Calculated properties

Compound, Symmetry, System, Method, Remark, Result, lab value
AlNaCs₂F₆, No. 225, in the Cs₂NaFeF₆ lattice, LDA, -, shear modulus (Hill average) 19.82 GPa; Young's modulus (Hill average) 51.76 GPa; elastic constant C11 58.96 GPa; elastic constant C12 37.04 GPa; elastic constant C44 29.47 GPa, -
ordered Na₀.₅Li₀.₅VO₂, No. 164, -, PET-MAD-S 1.6 (machine-learned potential), -, shear modulus (Hill average) 116.8 GPa; Young's modulus (Hill average) 284.4 GPa; elastic constant C11 402.7 GPa; elastic constant C12 128.4 GPa; elastic constant C13 44.67 GPa; elastic constant C33 301.8 GPa, -
AlGa₅N₆, No. 156, -, PET-OMAD-S (machine-learned potential), -, shear modulus (Hill average) 103.8 GPa; Young's modulus (Hill average) 262.5 GPa; elastic constant C11 340.0 GPa; elastic constant C12 131.8 GPa; elastic constant C13 90.83 GPa; elastic constant C33 365.9 GPa, -
HfSi₃O₈, No. 10, -, PBE, -, shear modulus (Hill average) 157.6 GPa; Young's modulus (Hill average) 391.3 GPa; Poisson's ratio (Hill average) 0.241; longitudinal speed of sound in a polycrystal 8.860 km/s; transverse speed of sound in a polycrystal 5.173 km/s, -
Mg2SnSiO6, R3, -, PBE, -, shear modulus (Hill average) 90.32 GPa; Young's modulus (Hill average) 227.3 GPa; elastic constant C11 332.9 GPa; elastic constant C12 127.3 GPa; elastic constant C13 66.83 GPa, -
sodium hexafluoroarsenate, No. 225, -, PBEsol, -, shear modulus (Hill average) 8.40 GPa; Young's modulus (Hill average) 22.22 GPa; elastic constant C11 51.22 GPa; elastic constant C12 5.79 GPa; elastic constant C44 3.66 GPa, -
ordered Cd₀.₅Zn₀.₅GeO₃, No. 146, -, MACE-MPA-0 (machine-learned potential), -, shear modulus (Hill average) 42.82 GPa; Young's modulus (Hill average) 111.9 GPa; elastic constant C11 277.6 GPa; elastic constant C12 116.0 GPa; elastic constant C13 28.55 GPa; elastic constant C33 105.7 GPa, -
hexagonal diamond silicon, No. 194, -, r2SCAN, -, shear modulus (Hill average) 67.70 GPa; Young's modulus (Hill average) 164.7 GPa; energy relative to the diamond structure 12.74 meV/atom; Poisson's ratio (Hill average) 0.217; Vickers hardness (empirical estimate) 10.22 GPa, "Si (Fd-3m): Poisson's ratio 0.22 (298 K), microindentation hardness 11.27 GPa; Si (phase not stated): shear modulus 66.5 GPa (isotropic average), Young's modulus 165 GPa (melt-infiltrated phase in SiC/SiC composite matrix, nanoindentation)"
ordered Si₀.₅Ge₀.₅, No. 44, -, PBEsol, -, shear modulus (Hill average) 55.81 GPa; Young's modulus (Hill average) 136.4 GPa, -
Na2MgPbO4, I-4m2, at 3 GPa, MACE-MPA-0 (machine-learned potential), -, shear modulus (Hill average) 62.01 GPa; Young's modulus (Hill average) 152.3 GPa; elastic constant C11 202.0 GPa; elastic constant C12 50.21 GPa; elastic constant C13 54.28 GPa; elastic constant C33 132.8 GPa, -
Co₃Pt₃Fe₂, No. 99, -, EAM (force field), -, shear modulus (Hill average) 54.09 GPa; Young's modulus (Hill average) 148.5 GPa; elastic constant C11 288.1 GPa; elastic constant C12 167.9 GPa; elastic constant C13 185.5 GPa; elastic constant C33 185.3 GPa, -
Al₄RuNiIr₂, No. 65, -, SevenNet-0 (machine-learned potential), -, shear modulus (Hill average) 42.34 GPa; Young's modulus (Hill average) 118.7 GPa, -
ordered Cd₀.₅Mg₀.₅BrI, No. 25, -, PBE+D3(BJ), -, shear modulus (Hill average) 5.71 GPa; Young's modulus (Hill average) 15.05 GPa; Poisson's ratio (Hill average) 0.318, -
barium bromide, No. 225, in the BaCl₂ lattice, PBE, -, shear modulus (Hill average) 11.11 GPa; Young's modulus (Hill average) 30.89 GPa; elastic constant C11 70.22 GPa; elastic constant C12 34.70 GPa; elastic constant C44 8.04 GPa, -
cubic Laves phase NaAu₂, -, -, PBEsol, "doubtful: differences from other cells or methods may come from unequal k-meshes, smearings or other settings", shear modulus (Hill average) 31.92 GPa; Young's modulus (Hill average) 85.29 GPa; elastic constant C11 116.3 GPa; elastic constant C12 71.91 GPa; elastic constant C44 40.75 GPa, -
Ni2AuIn3, Cccm, -, SevenNet-l3i5 (machine-learned potential), -, shear modulus (Hill average) 29.98 GPa; Young's modulus (Hill average) 81.79 GPa, -
Ti₂ZrSr₃O₉, No. 123, -, rigid-ion Morse (force field), -, shear modulus (Hill average) 101.4 GPa; Young's modulus (Hill average) 254.4 GPa; elastic constant C11 313.6 GPa; elastic constant C12 96.35 GPa; elastic constant C13 105.4 GPa; elastic constant C33 312.4 GPa, -
ordered Ga₀.₅Al₀.₅Bi, No. 156, -, MACE-MPA-0 (machine-learned potential), -, shear modulus (Hill average) 16.97 GPa; Young's modulus (Hill average) 45.16 GPa; elastic constant C11 67.08 GPa; elastic constant C12 35.02 GPa; elastic constant C13 30.21 GPa; elastic constant C33 75.91 GPa, -
AlGaIn₄N₆, No. 156, -, PET-OMAD-S (machine-learned potential), -, shear modulus (Hill average) 59.36 GPa; Young's modulus (Hill average) 156.7 GPa; elastic constant C11 224.5 GPa; elastic constant C12 104.0 GPa; elastic constant C13 95.14 GPa; elastic constant C33 267.4 GPa, -
GaIn₂P₃, No. 156, -, PBEsol, -, shear modulus (Hill average) 36.49 GPa; Young's modulus (Hill average) 93.44 GPa; elastic constant C11 124.4 GPa; elastic constant C12 45.15 GPa; elastic constant C13 39.59 GPa, -
rock-salt vanadium nitride, No. 225, -, GFN1-xTB (tight binding), -, shear modulus (Hill average) 44.49 GPa; Young's modulus (Hill average) 122.3 GPa; elastic constant C11 215.3 GPa; elastic constant C12 137.2 GPa; elastic constant C44 48.51 GPa, "shear modulus 142 GPa (NaCl type), Young's modulus 380 GPa (cubic, 298 K); VN (Fm-3m): C11 533 GPa (film, line-focus acoustic microscopy); VN (cubic, Fm-3m): C12 121 GPa (epitaxial single-crystal film on MgO(001), 1.2 um thick, SAW velocity directional variation), C44 132 GPa (epitaxial single-crystal film on MgO(001), 2.6 um thick, SAW velocity directional variation)"
scandium tantalate, No. 4, -, SevenNet-0+D3(BJ) (machine-learned potential), -, shear modulus (Hill average) 88.72 GPa; Young's modulus (Hill average) 228.5 GPa; Poisson's ratio (Hill average) 0.288; longitudinal speed of sound in a polycrystal 6.367 km/s; transverse speed of sound in a polycrystal 3.476 km/s; elastic Debye temperature 520.1 K, -
MnPdFe₂, No. 156, -, PET-OMat-S (machine-learned potential), not the ground state, shear modulus (Hill average) 64.20 GPa; Young's modulus (Hill average) 157.8 GPa; elastic constant C11 200.9 GPa; elastic constant C12 59.71 GPa; elastic constant C13 31.30 GPa; elastic constant C33 227.9 GPa, -
Li₆AsPO₈, No. 195, -, SevenNet-l3i5 (machine-learned potential), -, shear modulus (Hill average) 36.64 GPa; Young's modulus (Hill average) 92.15 GPa; elastic constant C11 118.6 GPa; elastic constant C12 35.77 GPa; elastic constant C44 33.76 GPa; Poisson's ratio (Hill average) 0.258, -
silicon carbide, No. 44, -, PET-OMAD-S (machine-learned potential), -, shear modulus (Hill average) 116.3 GPa; Young's modulus (Hill average) 288.1 GPa; Poisson's ratio (Hill average) 0.238; longitudinal speed of sound in a polycrystal 10.69 km/s; transverse speed of sound in a polycrystal 6.264 km/s; elastic Debye temperature 923.3 K, "SiC (3C, F-43m): Debye temperature 1200 K (quoted as acoustic-phonon Debye temperature, approximate); SiC (4H, P63mc): Poisson's ratio 0.14; SiC (phase not stated): Young's modulus 430 GPa, longitudinal speed of sound 12200 m/s, or 12.2 km/s (ceramic, density 3.1 g/cm3, acoustic microscopy pulse echo), transverse speed of sound 7.8 km/s (ceramic, armour-grade tile, density 3.154 g/cm3, ultrasonic); SiC (α, P63mc): shear modulus 200 GPa"
TaMnRhAl, F-43m, -, PBE, -, shear modulus (Hill average) 114.9 GPa; Young's modulus (Hill average) 293.3 GPa; elastic constant C11 372.0 GPa; elastic constant C12 141.8 GPa; elastic constant C44 114.7 GPa, -
vacancy-ordered double perovskite rubidium hexabromoplatinate, -, -, PBEsol, -, shear modulus (Hill average) 7.09 GPa; Young's modulus (Hill average) 18.10 GPa; elastic constant C11 20.29 GPa; elastic constant C12 10.07 GPa; elastic constant C44 8.83 GPa, -
MoNbN2, P-6m2, -, SevenNet-l3i5 (machine-learned potential), -, shear modulus (Hill average) 84.11 GPa; Young's modulus (Hill average) 232.0 GPa; elastic constant C11 392.0 GPa; elastic constant C12 281.1 GPa; elastic constant C13 242.6 GPa; elastic constant C33 605.2 GPa, -
ordered Li₀.₅Na₀.₅TaO₃, No. 146, -, SevenNet-l3i5 (machine-learned potential), -, shear modulus (Hill average) 65.08 GPa; Young's modulus (Hill average) 161.5 GPa; elastic constant C11 194.2 GPa; elastic constant C12 45.70 GPa; elastic constant C13 63.30 GPa; elastic constant C33 203.9 GPa, -
NiPdRhFe, No. 47, -, SevenNet-0 (machine-learned potential), doubtful: it relaxed to a cell whose proportions differ from the given one's by over 8%, shear modulus (Hill average) 57.74 GPa; Young's modulus (Hill average) 155.0 GPa; Poisson's ratio (Hill average) 0.342; longitudinal speed of sound in a polycrystal 4.888 km/s; transverse speed of sound in a polycrystal 2.393 km/s; elastic Debye temperature 337.5 K, -
TlKBr₂, No. 164, -, RPBE, -, shear modulus (Hill average) 5.68 GPa; Young's modulus (Hill average) 14.87 GPa; elastic constant C11 19.03 GPa; elastic constant C12 10.37 GPa; elastic constant C13 8.37 GPa, -
ZrOS, P213, -, MACE-MPA-0 (machine-learned potential), -, shear modulus (Hill average) 51.81 GPa; Young's modulus (Hill average) 138.4 GPa; elastic constant C11 204.1 GPa; elastic constant C12 108.3 GPa; elastic constant C44 54.59 GPa; Poisson's ratio (Hill average) 0.336, -